Simulation summary

Calculations on rhombohedral SbGaP$_2$ [R3m, no. 160] with r2SCAN yield a volume of 26.8 Å³/atom.

Calculations on ceria (CeO$_2$) with WC (remark: doubtful) yield an electron band mass of 3.45 m_0.

Calculations on hexagonal boron phosphide [P-6m2, no. 187] with LDA (VWN) yield an electron band mass of 0.33 m_0. When BP (zincblende, F-43m) is measured, the electron mass is 0.67 m_e (300 K).

Calculations on YNiSb [F-43m] (at 2 GPa) with GW (G0W0 from PBE) yield a calculated bandgap of 0.89 eV.

Calculations on CuPt-ordered In$_{0.5}$Ga$_{0.5}$P with GFN1-xTB (tight binding) yield a volume of 24.1 Å³/atom.

Calculations on cubic ordered ZnTe$_{0.75}$S$_{0.25}$ [P-43m, no. 215] with PBEsol yield a frequency of the highest optical mode at Γ in the computed cell of 260.9 cm⁻¹ and a mixing energy relative to ZnTe and ZnS in the F-43m structure of 42.97 meV per atom.

Calculations on zincblende zinc sulfide [F-43m, no. 216] with PBEsol yield an orientation-averaged phonon thermal conductivity at 300 K of 40.58 W m⁻¹ K⁻¹ and an average κ$_L$ at 300 K (isotopically pure) of 46.99 W m⁻¹ K⁻¹. In experiments on it, the thermal conductivity is 27 W/(m K) (m-ZnS grade).

With LDA, we obtain for AlB2-type zirconium diboride (remark: without LO-TO splitting) a highest optical phonon frequency at Γ of 798 cm⁻¹.

With PBE+SOC, we obtain for tetragonal Ru$_2$Al$_3$ [I4/mmm, no. 139] (remark: doubtful: it includes the strain energy of another functional's geometry) an enthalpy of formation of -0.68 eV/atom.

With PBEsol, we obtain for tetragonal Ge$_2$SiC [P-4m2, no. 115] ((001) biaxial strain, ε = +1.5%) a density of electronic states g(E) within roughly 0.2 eV on either side of the Fermi level of 0.065 states/eV per atom, an isotropic shear modulus μ (Hill approximation) of 73.35 GPa, a Hill Young's modulus E$_H$ of 177.4 GPa, a stiffness matrix element C11 of 187.7 GPa, a stiffness matrix element C12 of 45.64 GPa and a stiffness matrix element C13 of 66.05 GPa.

With PET-OMat-S (machine-learned potential), we obtain for tetragonal TiCoIr$_2$ [P4mm, no. 99] an enthalpy of formation of -0.22 eV/atom.

With PBEsol, we obtain for YP [Fm-3m] (remark: without LO-TO splitting) a highest optical phonon frequency at Γ of 256 cm⁻¹.

Calculations on trigonal BaGa$_2$H$_2$ [P-3m1, no. 164] with MACE-MPA-0 (machine-learned potential) yield an enthalpy of formation of -0.48 eV/atom.

With TASK, we obtain for tetragonal ordered ZnS$_{0.5}$Te$_{0.5}$ [P-4m2, no. 115] (+3.6% equibiaxial strain in (001), other strain components zero) an electron band mass of 0.20 m_0.

With PBEsol, we obtain for tetragonal ordered Ga$_{0.25}$Al$_{0.75}$N [I-42m, no. 121] a unit-cell parameter a of 4.407 Å, a unit cell dimension c of 8.812 Å, a crystallographic density D$_x$ of 4.011 g/cm^3 and an avg. NN distance r$_{NN}$ of 1.900 Å.

Calculations on fergusonite lanthanum niobate [C2/c, no. 15] (under an applied pressure of 12 GPa) with PBEsol yield a maximum distance from La to its first-shell neighbors of 2.492 Å and a volumetric change of -7.409 %.

Calculations on tetragonal VMoC [I-4m2, no. 119] with PBEsol yield a c-axis resistivity scaling figure of merit (ρ$_{0λ}$) of 32.01 10⁻¹⁶ Ω m², a polycrystalline Poisson's ratio ν (Hill average) of 0.260, a longitudinal acoustic velocity (polycrystalline average) of 7.330 km/s, a S-wave velocity of the polycrystalline material of 4.177 km/s and a Debye temperature from elastic constants of 610.6 K.

With PBEsol, we obtain for NiAs-type SnCu [P6$_3$/mmc, no. 194] ((0001) biaxial strain, ε = +2.4%) a phonon-limited basal-plane resistivity at 300 K of 5.845 uOhm cm, a phonon-induced electrical resistivity in the c direction at 300 K of 8.050 uOhm cm, an electron-phonon interaction constant lambda of 0.376 and an electron mean free path λ (300 K) of 14.52 nm.

Calculations on rhombohedral KSe$_3$Br [R3m, no. 160] with PBEsol yield a lowest q = 0 optical phonon frequency ν$_{opt}$ (minus sign if imaginary) of -39.17 cm⁻¹.

With PET-MAD-S 1.6 (machine-learned potential), we obtain for cubic gallium nitride a volume of 11.4 Å³/atom. In the lab, GaN (P63mc) shows a volume of 11.52 Å³/atom (diffraction).

Calculations on cubic Re$_3$Ga [Pm-3n, no. 223] with PET-OMAD-S (machine-learned potential) (remark: without LO-TO splitting) yield a highest optical phonon frequency at Γ of 236 cm⁻¹.

With r2SCAN, we obtain for cubic NaAg$_2$Sb [Fm-3m, no. 225] a density of electronic states g(E) within roughly 0.2 eV on either side of the Fermi level of 0.094 states/eV per atom.

With MEAM (force field), we obtain for wurtzite silicon carbide (wurtzite input cell) a total energy per atom referenced to the zinc-blende (B3) structure of 8.50 meV per atom.

Calculations on Nb$_2$AlC MAX phase [P6$_3$/mmc, no. 194] with PET-OMat-S (machine-learned potential) yield an enthalpy of formation of -0.53 eV/atom.